DFT results

| crystal | space group | case | experimental value | method | result |
|---|---|---|---|---|---|
| Sc4TiIr5(110) surface | P4/mmm, #123 | film 6.5 angstroms in thickness | - | HSE06 | electronic DOS in a window of about ±0.2 eV centered on the Fermi energy 0.397 states/eV per atom |
| alpha-V2O5 | - | Zn at the vanadium position (Zn_V), 1/8 substitution | undoped V2O5 (orthorhombic layered (Pmmn)): optical gap 2.3 eV (single crystal, 300 K, transmission EELS) | RS-DDH | calculated width of the largest electronic gap close to E_F 1.022 eV; calculated ε(lowest unoccupied) − ε(highest occupied) 0.854 eV; net spin magnetization integrated over the cell 3 Bohr magnetons; maximum spin magnetic moment on a single atom 1.732 Bohr magnetons |